DFT results

## NbPtGa (F-43m)
PBEsol results
volume: 18 Å^3/atom

## ZrMoSe4 (P-6m2)
GFN1-xTB (tight binding) results
remark: doubtful: it relaxed to a cell whose proportions differ from the given one's by over 8%
volume: 22 Å^3/atom

## ScIr₂NiB (P4/mmm)
PBEsol+DMFT results
maximum long-time d-shell magnetic moment in the paramagnetic phase: 0.078 Bohr magnetons
max. d-shell μ_inst: 1.004 Bohr magnetons
quasiparticle mass renormalisation: 1.219

## InAl3AsSb3 (Cm), at 3 GPa
HSE06 results
computed lowest direct bandgap: 1.131 eV

## strontium indium oxide (Pnma), +0.8% (001) biaxial strain
PET-MAD-S 1.6+D3(BJ) (machine-learned potential) results
E_strain: 1.321 meV atom⁻¹
avg. in-plane stress (+ = tension): 1.979 GPa

## MgBe₇S₅Se₃ (P3m1)
r2SCAN results
remark: without LO-TO splitting
ω_max(Γ): 636 cm-1

## Y2O3 (R-3c)
HSE06 results
volume: 14 Å^3/atom
measured: Y2O3 (Ia-3): volume 14.81 Å³/atom (diffraction)

## ordered Hf₀.₅Zr₀.₅Se₁.₅Te₀.₅ (P3m1), +2% (0001) biaxial strain
rev-vdW-DF2 results
min. optical phonon freq. at Γ (imag. as negative): 27.48 cm-1

## MoPtCu (P-6m2)
PET-OMAD-S (machine-learned potential) results
volume: 14 Å^3/atom

## Li₂Pd₃Zn (P4/mmm)
PBEsol results
density of electronic states g(E) within roughly 0.2 eV on either side of the Fermi level: 0.197 states/eV per atom
Voigt–Reuss–Hill shear modulus: 48.13 GPa
E_VRH: 125.2 GPa
C11: 147.3 GPa
C12: 86.99 GPa
C13: 81.48 GPa

## Gd₃RbK₂S₆ (C2/m)
SevenNet-l3i5 (machine-learned potential) results
bulk modulus B: 42 GPa

## Sc4TiO8 (C2/m), +0.75% biaxial strain in the (010) plane
HSE06 results
volume: 12 Å^3/atom

## ordered AgIn₀.₅Ga₀.₅O₂ (Pmma)
PET-OMat-S (machine-learned potential) results
bulk modulus B: 116 GPa

## ordered GaP₀.₂As₀.₈ (Imm2)
r2SCAN results
orientationally averaged effective hole mass (harmonic average): 0.175 m_0

## MgTiRhGa (F4̄3m)
LDA results
εs: 39

## Ti₂NiPd₅ (I4/mmm)
r2SCAN results
crystallographic density Dx: 10.00 g/cm3
average distance from each atom to its closest neighbor: 2.717 angstrom
lattice parameter a: 5.458 angstrom
cell parameter along the c axis: 7.652 angstrom
avg. distance from Ni to its 12 NNs: 2.721 angstrom
avg. distance from Pd to its 12 NNs: 2.721 angstrom